First-principles data

## ordered Ba₀.₅Sr₀.₅TiO₃ (I4mm), -2.4% biaxial strain in the (001) plane
MACE-MPA-0 (machine-learned potential) results
volume: 12.9 Å³ per atom

## B1 lanthanum phosphide
PBEsol results
volume: 26.9 Å³ per atom
expt.: volume 27.34 Å³/atom (diffraction)

## BCNbV (R3m)
PW91 results
volume: 10.7 Å³ per atom

## ordered In₀.₅Ga₀.₂₅Al₀.₂₅As₀.₇₅P₀.₂₅ (Cm), +1.2% biaxial strain in the (001) plane
PET-OMat-S (machine-learned potential) results
volume: 26.1 Å³ per atom

## SiGe (I-4m2)
PBEsol results
volume: 21.3 Å³ per atom

## Se₈TaW₃ (Imm2)
rev-vdW-DF2 results
volume: 20.9 Å³ per atom

## GaAlAs2 (Cm), P1 order
PET-MAD-S 1.6+D3(BJ) (machine-learned potential) results
volume: 22.5 Å³ per atom

## TaNbO5 (Cm), -2.25% biaxial strain in the (001) plane
r2SCAN results
volume: 17.2 Å³ per atom

## PS₃Y₄ (Pm-3m)
PBE results
volume: 21.5 Å³ per atom

## AlKSTe (Pmm2), at 3 GPa
PBEsol results
volume: 29.1 Å³ per atom

## TiO2 (Fd-3m), at 1.5 GPa
rigid-ion Morse (force field) results
volume: 22.9 Å³ per atom
expt.: TiO2 (P42/mnm) at ambient pressure: volume 10.38 Å³/atom (diffraction)

## Al₂In₄N₅P (Cm), +1.2% biaxial strain in the (001) plane
PET-OMAD-S (machine-learned potential) results
volume: 15.3 Å³ per atom